barium vanadium nitride (BaVN3) in Cmcm, orthorhombic, at a pressure of 4 GPa by BLYP => atomic volume 16.1 Å^3/atom
lanthanum aluminum oxide in Imma, orthorhombic by HSE06 hybrid DFT => atomic volume 10.8 Å^3/atom [lab value: LaAlO3 (Pm-3m): volume 11.11 Å³/atom (diffraction)]
rubidium potassium scandium chloride (RbK2ScCl6) in R-3, rhombohedral, uniaxial [11-20] strain of +1.5% by r2SCAN+D3(BJ) => atomic volume 31.3 Å^3/atom
intermetallic Fe2Co2PtNi in P4/mmm, tetragonal by EAM (force field) => atomic volume 11.5 Å^3/atom
intermetallic CuAuSn in I4/mmm, tetragonal, uniaxial [110] strain of +1.5% by optB88-vdW => atomic volume 19.2 Å^3/atom
Heusler FeCo2Ge in Fm-3m, -0.8% uniaxial strain along [111] by HSE06 hybrid DFT => atomic volume 11.6 Å^3/atom
Cs2Ni4Se3S in Amm2 by SevenNet-l3i5 (machine-learned potential) (remark: doubtful: it relaxed to a cell whose proportions differ from the given one's by over 8%) => atomic volume 23.5 Å^3/atom
intermetallic HfFeGa5 in P4/mmm, tetragonal, uniaxial [100] strain of -3.6% by DFT (PBEsol) => atomic volume 15.2 Å^3/atom
MgPb3Se2Te2 in R3m, rhombohedral, +2% (10-10) biaxial strain by HSE06 hybrid DFT => atomic volume 30.4 Å^3/atom
magnesium metasilicate in Ibam, orthorhombic by HSE06 hybrid DFT => atomic volume 14.0 Å^3/atom [lab value: MgSiO3 (Pbca): volume 10.41 Å³/atom (diffraction)]
NiAs-type scandium monotelluride by DFT (PBEsol) => atomic volume 24.5 Å^3/atom
intermetallic MoRu2Ni in P-6m2, hexagonal, at a pressure of 3 GPa by r2SCAN+rVV10 => atomic volume 13.2 Å^3/atom
intermetallic NbCuNi6 in Cmmm, orthorhombic, at a pressure of 2 GPa by r2SCAN meta-GGA => atomic volume 11.3 Å^3/atom
ordered ZrSe0.75S1.25 in Cm, monoclinic by rVV10 => atomic volume 24.6 Å^3/atom
intermetallic VMo3Cu4Al4 in I4mm, tetragonal, at a pressure of 8 GPa by HSE06 hybrid DFT => atomic volume 13.3 Å^3/atom
Al2In3N2P3 in R3m, rhombohedral by TM => atomic volume 19.1 Å^3/atom